Al2SeS [Cmme, no. 67], 2:2 superlattice; DFT (PBEsol); volume: 18 Å³ per atom
Mo6MgCd [Pm-3, no. 200], 1:1 superlattice; hybrid DFT (HSE06); volume: 16 Å³ per atom
TaNb2In [P2/m, no. 10], 1:1 superlattice; SevenNet-l3i5 (machine-learned potential); volume: 19 Å³ per atom
Sr2GaNbO6 [Fm-3m, no. 225]; SevenNet-0 (machine-learned potential); volume: 13 Å³ per atom
MoWCr4 [F-43m, no. 216], 1:1 superlattice; DFT (PBEsol); volume: 13 Å³ per atom
ZrNbMo2SiGe [P21, no. 4], 2:2 superlattice; PET-MAD-S 1.6 (machine-learned potential); volume: 17 Å³ per atom
YNi [P63/mmc]; DFT (r2SCAN); volume: 21 Å³ per atom; vs measured: YNi (Pnma): volume 20.34 Å³/atom (diffraction)
Rb2Pt3Se2S2 [Cmmm], 2 + 2 superlattice; optB88-vdW; volume: 26 Å³ per atom